[DFT (r2SCAN)] Fe2AlSn (space group No. 129) (remark: the magnetic order is undecided): net magnetic moment = 1.20 μB per atom
[r²SCAN+rVV10] RuIrO3(TeO3) (space group P21): net magnetic moment = 0.00 μB per atom
[r²SCAN+U] MgV4O5 (space group No. 87): largest atomic moment = 2.18 μB, magnetisation = 0.00 T, lead of parallel spins over the best other order = -296 meV per magnetic atom
[r²SCAN+U] CaFeRuO4 (space group No. 59): density = 5.08 g/cm³
[DFT (r2SCAN)] LiV4O6 (space group No. 206) (remark: the magnetic order is undecided): net magnetic moment = 0.00 μB per atom
[r²SCANh] La2GaP (space group No. 63): net magnetic moment = 0.00 μB per atom
[hybrid DFT (HSE06)] RbAuBr3 (space group No. 12): computed band gap = 0.76 eV
[r²SCAN+DMFT at 600 K with a fixed double counting, paramagnetic] Fe5ZnAl9 (space group No. 79), double counting: fixed, bands: r2scan, kelvin: 600: paramagnet's gap by DMFT = 0.0 eV, mass enhancement by DMFT = 1.10, electronic heat capacity coefficient γ by DMFT, per formula unit = 12.1 mJ/(mol K²), lasting local moment by DMFT = 0.10 μB, largest instantaneous local moment along one axis by DMFT = 1.56 μB
[r²SCAN+rVV10] In2TeS4 (space group No. 87), (100)-oriented surface: surface energy = 0.39 J/m²
[r²SCAN+rVV10] Fe2CuAuP2 (space group No. 8) (remark: the magnetic order is undecided): largest atomic moment = 2.58 μB, magnetisation = 0.18 T, size of the spin polarisation at Fermi level = 17 %, lead of parallel spins over the best other order = -43 meV per magnetic atom
[r²SCAN+U+rVV10] VI2 (space group No. 58): density = 5.34 g/cm³, energy above competing phases = 84 meV/atom [experimental value: VI2 (P-3m1): density 5 g/cm³ (273 K)]
[r²SCAN+rVV10] YSn2S3Cl (space group No. 160): volume = 26.7 Å³ per atom
[r²SCAN+rVV10] Fe2Ni2PdAs4 (space group No. 8) (remark: the magnetic order is undecided): net magnetic moment = 0.58 μB per atom
[DFT (r2SCAN)] IrIn2 (space group No. 70): volume = 20.0 Å³ per atom
[DFT (r2SCAN)] TiGa2Sn2 (space group Pmmn): density = 6.65 g/cm³, energy above competing phases = 78 meV/atom, cohesive energy = 3.59 eV/atom, states at Fermi level = 0.35 per eV per atom
[a photovoltaic cell's simulation (drift-diffusion, with HSE06's gap and AMSET on r²SCAN's bands)] MgZn4Te4Se (space group No. 160), light: 520, lifetime: 1, gap: HSE06, bands: semilocal: cell efficiency under the laser at 520 nm = 58.3 %, open-circuit voltage under the laser at 520 nm = 1.74 V, short-circuit current per watt under the laser at 520 nm = 387 mA/W, fill factor under the laser at 520 nm = 86 %
[r²SCAN+rVV10] CdInSbTe (space group No. 160), (01-18)-oriented surface: surface energy = 0.41 J/m²
[r²SCAN+rVV10] NiBTe3 (space group No. 58): volume = 21.5 Å³ per atom
[DFT (r2SCAN)] Tm2S3 (space group No. 193): volume = 27.0 Å³ per atom [experimental value: Tm2S3 (R-3c): volume 24.11 Å³/atom (diffraction)]
[DFT (r2SCAN)] Sc2CO (space group No. 166): density = 4.09 g/cm³, cohesive energy = 6.75 eV/atom, states at Fermi level = 0.022 per eV per atom
[r²SCAN+rVV10] CrNbRuSe6 (space group No. 2): formation energy = -0.71 eV per atom
[DFT (r2SCAN)] Heusler ScPd2Ga, (110)-oriented surface: work function = 4.02 eV
[DFT (r2SCAN)] Fe9S8 (space group No. 225): density = 4.38 g/cm³, energy above competing phases = 35 meV/atom, cohesive energy = 4.33 eV/atom, states at Fermi level = 0.25 per eV per atom
[r²SCAN+DMFT at 600 K with a fixed double counting] Hf2Ti3Co8Sn3 (space group No. 221), double counting: fixed, bands: r2scan, kelvin: 600: magnetic ions' share of the states at the poorer edge of the gap by DMFT, taken as 0 if there is no gap or a wide band sets it = 0.00 %
[DFT (r2SCAN)] SrCaLu2O5 (space group No. 11): volume = 14.2 Å³ per atom
[DFT (PBEsol)] Zr4VFe6Al (space group P-3m1): bulk modulus = 169 GPa
[r²SCAN+U] SrVF4 (space group No. 36): net magnetic moment = 0.00 μB per atom
[hybrid DFT (HSE06)] MgOs2O6 (space group No. 150): computed least direct gap = 1.20 eV, density = 9.03 g/cm³, energy above competing phases = 60 meV/atom
[G0W0 with the Bethe-Salpeter equation (from r²SCAN)] SrCdSb2O7 (space group No. 74): energy of the lowest direct exciton by G0W0 and the Bethe-Salpeter equation = 3.76 eV, computed binding energy of the exciton that the optical gap counts = 0.26 eV
[r²SCAN+D4] GeBi2Se (space group No. 139): bulk modulus = 56 GPa
[DFT (r2SCAN)] CaMgMnP2 (space group P3m1), (11-20) surface: surface energy = 1.05 J/m²
[hybrid DFT (HSE06)] Cs2Au2CdBi2 (space group No. 12): computed band gap = 1.65 eV